First-principles data

MnPtNi2 (Pmm2, no. 25), -1.6% biaxial strain in the (010) plane by PBE -> lattice constant a 3.622 Å, lattice constant b 3.802 Å, lattice constant c 7.267 Å, density 12.19 g/cm³, mean distance to the nearest neighbour 2.514 Å, shortest distance from Pt to its first shell of neighbours 2.563 Å
D022 TiAl3 (I4/mmm, no. 139), -2.4% uniaxial strain along [110], other dimensions held by PET-OMat-S (machine-learned potential) -> energy relative to the unstrained cell 7.477 meV/atom, uniaxial stress, positive in tension -6.636 GPa
PdCoGaAl (P4mm, no. 99) by SevenNet-l3i5 (machine-learned potential) -> volume 13.4 Å³/atom
ZrCo6Ge6 (P6/mmm) by LDA -> density of states within about 0.4 eV of the Fermi level 0.733 states/eV per atom
WMo3S2Se6 (Cm, no. 8), -4.5% biaxial strain in the (100) plane, other dimensions held by GFN1-xTB (tight binding) (remark: doubtful: it relaxed to a cell whose proportions differ from the given one's by over 8%) -> mean electron effective mass 0.60 m_e
beta-HgS by PET-OMat-S (machine-learned potential) -> formation energy -0.12 eV/atom; vs expt.: formation enthalpy -53.6 kJ/mol (metacinnabar, 298.15 K)
KMgLaMoO6 (F-43m, no. 216) by PET-OMAD-S+D3(BJ) (machine-learned potential) (remark: without LO-TO splitting) -> highest zone-center phonon frequency 841 cm-1
ZrSSe (R3m, no. 160), on the lattice of MoSSe by LDA -> computed band gap 0.00 eV; vs expt.: unstrained ZrSSe (alloy, P-3m1): band gap 1.32 eV (optical absorption)
VW2MoSe8 (P3m1, no. 156) by PBE (remark: doubtful: it includes the strain energy of another functional's geometry) -> formation energy -0.60 eV/atom
wurtzite InN (P63mc), -1.5% uniaxial strain along [0001], other dimensions held by PBEsol -> lowest optical phonon at the zone centre (negative if imaginary) 83.57 cm⁻¹
SrPbZrSnO6 (I-4, no. 82) by PBE (remark: without LO-TO splitting) -> highest zone-center phonon frequency 742 cm-1
LaScAl2O6 (R32, no. 155) by PBE -> formation energy -3.20 eV/atom
β-tin Si (I41/amd) by PET-OMat-S (machine-learned potential) -> lowest optical phonon at the zone centre (negative if imaginary) 122.2 cm⁻¹
Rb2FeV2O7 (P-42_1m, no. 113) by r2SCAN -> largest spin moment on one atom 3.610 μB
VRuSi (P-62m) by PET-OMat-S (machine-learned potential) -> shear modulus (Hill average) 81.38 GPa, Young's modulus (Hill average) 215.7 GPa, elastic constant C11 334.7 GPa, elastic constant C12 149.1 GPa, elastic constant C13 163.7 GPa, elastic constant C33 244.7 GPa
K2OsCl5Br (I4mm, no. 107), +1.5% biaxial strain in the (001) plane by PBE -> lattice constant a 7.209 Å, lattice constant c 9.993 Å, density 3.361 g/cm³, mean distance to the nearest neighbour 2.640 Å, shortest distance from Cl to its first shell of neighbours 2.352 Å, longest distance from Cl to its first shell of neighbours 2.357 Å
Mg2SSe (P3m1) by PBEsol -> hole mass (harmonic mean over directions) 0.763 m_e
In4As3P (P-43m, no. 215) by PET-OMat-S (machine-learned potential) (remark: without LO-TO splitting) -> highest zone-center phonon frequency 278 cm-1
ScN (P6_3/mmc, no. 194) by LDA -> lattice constant a 3.667 Å, lattice constant c 4.423 Å, density 3.801 g/cm³, mean distance to the nearest neighbour 2.117 Å, shortest distance from N to its first shell of neighbours 2.117 Å, longest distance from N to its first shell of neighbours 2.211 Å; vs expt.: ScN (B1, Fm-3m): density 4.21 g/cm³
tetragonal perovskite SrRuO3 (I4/mcm, no. 140) by LDA -> net magnetic moment 0.26 μB/atom; vs expt.: SrRuO3 (GdFeO3-type orthorhombic perovskite, Pnma): saturation moment per atom 0.32 μB (approximate)
MnTe (P6_3/mmc, no. 194), +1% biaxial strain in the (11-20) plane by MACE-MPA-0 (machine-learned potential) -> volume 24.2 Å³/atom; vs expt.: unstrained MnTe (P63/mmc): volume 24.89 Å³/atom (diffraction)
AlB2N3 (Fmm2, no. 42), at 2 GPa by rVV10 -> volume 10.0 Å³/atom
Fe3Co3O8 (R-3m, no. 166) by SevenNet-0 (machine-learned potential) -> lowest optical phonon at the zone centre (negative if imaginary) 121.8 cm⁻¹
Zr2CSe MAX phase (P6_3/mmc, no. 194) by SevenNet-0 (machine-learned potential) -> bulk modulus 134 GPa